crystal  symmetry  case  functional  remark  computed smallest direct gap [eV]  expt.
HfSnGe4Si2O16  No. 8  (100) in-plane biaxial strain of -3%  HSE06@PBE  -  4.692  -
BiAsTa2O4S4  -  two-dimensional crystal, lattice parameters set to BiPTa2O4S4 values  WC  -  2.143  -
BaCaZr2O6  P4/mmm  -  MS2  -  3.879  -
SnSi2O6  No. 21  -  HSE06  -  5.363  -
CuAu-ordered GaAs0.5Sb0.5  No. 115  -  r²SCAN  -  0.308  GaAs0.5Sb0.5 (alloy, F-43m): band gap 0.81 eV
yavapaiite-type BaSnP2O8  -  +1.6% uniaxial strain parallel to [001]  r2SCAN+D3(BJ)-ATM  -  4.902  unstrained BaSnP2O8 (C2/m): optical gap 3.65 eV (UV absorption edge, UV-Vis absorption)
α-SnSe  No. 62  (100) biaxial strain, ε_∥ = +2.4%, ε_⊥ = 0  GW (G0W0 from PBE)  -  1.213  unstrained SnSe (Pnma): smallest direct gap 1.3 eV
In2GaP2As  No. 156  -  HSE03  -  1.008  -
GeSi2N4  No. 160  -  HSE06@PBE  -  3.948  -
zinc-blende AlAs  No. 216  (001) biaxial strain, ε_∥ = +2.25%, ε_⊥ = 0  LDA  -  1.455  unstrained AlAs (zincblende, F-43m): smallest direct gap 3.14 eV (300 K, transmission)
Li2Zn3Te4  No. 215  (111) in-plane biaxial strain of -0.8%  revPBE+D3(BJ)  -  1.749  -
rock-salt CsCl  Fm-3m  -  HSE06@PBE  -  6.367  CsCl (Pm-3m): band gap 8.1 eV
Ca3MgO4  No. 123  -  HSE03  -  5.285  -
ordered GeS0.5Se0.5  No. 166  2 GPa  GW (G0W0 from PBE)  doubtful: the gap is so narrow that the bands may be crossed or inverted  0.078  GeS0.5Se0.5 (alloy, Pnma) at ambient pressure: smallest direct gap 1.38 eV (polarised absorption and photoreflectance)
vacancy-ordered double perovskite Rb2TeCl6  -  (001) biaxial strain, ε_∥ = -3.6%, ε_⊥ = 0  GGA-PBE  -  2.757  -
baddeleyite-type TiO2  -  -  HSE06  -  3.872  TiO2 (anatase, I41/amd): smallest direct gap 3.98 eV (experiment quoted from earlier work)
LaY2LuO6  No. 6  [001]–[010] shear strain: +4.5%  HSE06@PBE  -  5.940  -
ordered GaTe0.5Se0.5  No. 187  8 GPa  r2SCAN+rVV10  -  1.077  GaTe0.5Se0.5 (alloy, monoclinic, C2/m): band gap 1.8 eV (nanostructure, photoluminescence)
ordered Cd0.5Zn0.5S  No. 156  lattice parameters set to CdZnSe2 values  HSE06  -  2.175  -
Sc2InGaO6  No. 146  -  HSE03  -  4.708  -
Zn4S3Se  P3m1  +1% biaxial strain in the (0001) plane  HSE06@PBE  -  2.727  -
ScPb2NbO6  No. 38  -  HSEsol  -  3.788  ScPb2NbO6 (alloy, Pm-3m): band gap 3.2 eV (optical absorption edge)
ordered W0.25Mo0.75S2  No. 25  3 GPa  HSE06@PBE  -  1.822  -
BaCaMg4As4  No. 10  -  rSCAN  -  1.519  -
Cd3Mg3S4Se2  No. 156  -  revTPSS  -  1.408  -
NaO4I  No. 88  +1.2% uniaxial strain parallel to [110]  AM05  -  1.980  -
CaSrTi2O6  No. 123  -  LDA  -  2.140  -
AgMgHBr2  No. 10  -  PBEsol0  -  4.774  -
YAlO3  No. 140  -  PBE0  -  6.066  -
PtSSe  -  two-dimensional crystal, biaxially strained in plane by +3%  r²SCAN  -  1.680  -
ordered ZnS0.5Se0.5  No. 160  -  B3LYP  -  2.991  -
Sn2ZrTiS8  -  sheet  HSEsol  -  1.523  -